Calculated properties

Task: estimate the DFT (r2SCAN) result for Ba3Pb2O7 (I4/mmm, tetragonal).
Answer: cell volume per atom 16.9 Å3/atom

Task: estimate the r2SCAN+rVV10 result for a neutral Cu vacancy in Cu2HgSnTe2Se2 (C2) (Cu-rich).
Answer: defect formation energy 0.35 eV

Task: estimate the r2SCAN+rVV10 result for Cd3TeS2 (Cc, monoclinic).
Answer: B0 55 GPa

Q: What does a learned potential, on slabs that it relaxed and DFT didn't give for K2Mn2C12O12·2H2O (P21/c, monoclinic)?
A: The weighted surface energy ⟨γ⟩ from the Wulff construction (slabs optimised with an ML potential, not with DFT) is 0.49 J m-2, the Wulff area fraction of the main facet family from slabs relaxed with a machine-learning potential but not with DFT is 39 %, the flatness of the equilibrium crystal shape from slabs relaxed with a machine-learning potential rather than DFT is 1.16, the equilibrium crystal shape (ECS) elongation from MLFF-relaxed slabs without DFT relaxation is 1.48 and the ECS sphericity from MLFF-relaxed slabs without DFT relaxation is 0.88.

Task: estimate the the study of a defect (r2SCAN, against HSE06's band edges) result for Cr_Ga in monocalcium gallate (P21/c, monoclinic).
Answer: defect formation energy for a midgap Fermi level, minimized over the allowed atomic chemical potentials 0.66 eV

Task: estimate the DFT (r2SCAN) result for LuFe2 (P63/mmc).
Answer: lowest E_f (antisite pair) 1.89 eV

Q: What does DFT (r2SCAN) give for the (10-11) surface of PdAg6 (R-3m)?
A: The work function Φ is 4.20 eV.

Task: estimate the r2SCAN+rVV10 result for SrEr2O4 (Pnma, orthorhombic).
Answer: mass per unit volume 8.20 g cm⁻³ and energy relative to the most stable decomposition products -27 meV/atom

Task: estimate the DFT (r2SCAN) result for HfPd5 (Cmmm, orthorhombic).
Answer: cell volume per atom 15.5 Å3/atom

Q: What does r2SCAN+U give for Sr2CoMoO6 (C2/m, monoclinic)?
A: The mass per unit volume is 5.71 g cm⁻³ and the energy relative to the most stable decomposition products is -26 meV/atom.

Q: What does hybrid DFT (HSE06) give for kagome-staircase nickel orthovanadate?
A: The calculated lowest direct bandgap is 4.15 eV, the mass per unit volume is 4.85 g cm⁻³ and the energy relative to the most stable decomposition products is -18 meV/atom.
In the lab, Ni3V2O8 (Cmce) shows a band gap of 2.29 eV (Kagome staircase, single crystal, 300 K, optical absorption) and a density of 4.86 g/cm³ (powder, X-ray density, X-ray and neutron diffraction).

Q: What does r2SCAN+U+rVV10, without spin-orbit coupling, over all directions give for Ca2Ni3O8 (C2/m, monoclinic)?
A: The me* is 1.95 m_0.

Task: estimate the DFT (r2SCAN) result for Ba7VW8O32 (P1, triclinic) (remark: the magnetic order is undecided).
Answer: net magnetization 0.06 μ_B/atom

Q: What does DFT (r2SCAN) give for the (01-12) surface of KBS2 (R-3c)?
A: The surface energy is 0.21 J m-2.

Task: estimate the r2SCAN+rVV10 result for A15 Ti3Pt.
Answer: cell volume per atom 15.8 Å3/atom
Experiment gives it a volume of 15.91 Å³/atom (diffraction).

Task: estimate the r2SCAN, against HSE06's band edges result for Na_i in ilmenite-type zinc metatitanate.
Answer: donor level below the CBM 0.83 eV and energy separation between the deepest defect level and the nearest band edge 0.83 eV

Q: What does DFT (r2SCAN) give for neutral V_O in Sr4Nb5O15 (C2/m, monoclinic)?
A: The change in net spin moment caused by a single vacancy is 0.00 μ_B.

Q: What does DFT (r2SCAN) give for LiCuCO3 (Ibca, orthorhombic)?
A: The mass per unit volume is 3.41 g cm⁻³, the energy relative to the most stable decomposition products is 57 meV/atom and the cohesive energy of the solid is 5.04 eV per atom.

Q: What does TASK give for chalcopyrite CaGeN2?
A: The calculated TASK band gap indirectness (E_dir − Eg) is 0.00 eV.

Task: estimate the DFT (r2SCAN) result for neodymium oxyselenide (P-3m1, trigonal).
Answer: me* 0.63 m_0

Task: estimate the DFT (r2SCAN) result for C_i in Mo3Zn3N (Fd-3m, cubic).
Answer: binding energy (BE) of one additional C atom -1.19 eV, volume occupied by a single inserted C atom 7.1 Å^3 and change in total cell magnetisation on addition of one carbon atom 0.00 μ_B

Q: What does derived from HSE06, and from the study of self-trapping (r2SCAN+rVV10, with the carrier's self-interaction removed), with any spin-orbit correction give for SbSeS5 (P1, triclinic)?
A: The calculated conduction band minimum relative to the small hole polaron level, with any spin-orbit correction to Eg is 1.98 eV.

Task: estimate the DFT (r2SCAN) result for HoMgNi (Cmcm) (remark: 4f moments left out).
Answer: net magnetization 0.00 μ_B/atom

Task: estimate the a search for surface states (r2SCAN) result for Ruddlesden–Popper Sr3Ti2O7 (I4/mmm).
Answer: calculated extent of unoccupied surface states into the band gap 0.05 eV, calculated extension of filled surface states into the gap from the valence band edge 0.00 eV and calculated combined extension of occupied and unoccupied surface states into the gap 0.05 eV

Task: estimate the RPBE result for a (100)-oriented surface of Ce2Ni5Cu5 (Pmmm, orthorhombic) (slab: large).
Answer: energy of adsorption of CH3 (GGA-RPBE) 0.38 eV

Task: estimate the DFT (r2SCAN) result for the (130) surface of TiV2N (C2221).
Answer: work function Φ 3.54 eV

Task: estimate the r2SCAN+rVV10 result for tetragonal silicon(IV) sulfide.
Answer: calculated E_gap 3.33 eV

Task: estimate the a search for surface states (r2SCAN+rVV10) result for zinc-blende CdTe (F-43m).
Answer: calculated extent of unoccupied surface states into the band gap 0.00 eV, calculated extension of filled surface states into the gap from the valence band edge 0.00 eV and calculated combined extension of occupied and unoccupied surface states into the gap 0.00 eV

Q: What does hybrid DFT (HSE06) give for chalcopyrite zinc germanium diarsenide?
A: The calculated E_gap is 0.98 eV.
In experiments on it, the band gap is 1.15 eV (chalcopyrite, at Γ).

Q: What does G0W0 from r2SCAN (with r2SCAN's spin-orbit coupling added) give for AgMg2AlS4 (I-42m, tetragonal)?
A: The calculated direct bandgap Eg,dir (G0W0 with SOC) is 4.31 eV and the calculated ΔEg (direct minus fundamental, SOC-corrected G0W0) is 0.24 eV.

Task: estimate the r2SCAN+rVV10 result for Hg4In5Se (R-3m, rhombohedral).
Answer: net magnetization 0.00 μ_B/atom

Q: What does an optimally tuned hybrid (PBE-based) give for chalcopyrite zinc silicon diarsenide?
A: The tuned short-range exact-exchange mixing parameter is 26.4 % and the ⟨r²⟩ − ⟨r⟩² of the Wannier function used for tuning is 3.42 Å².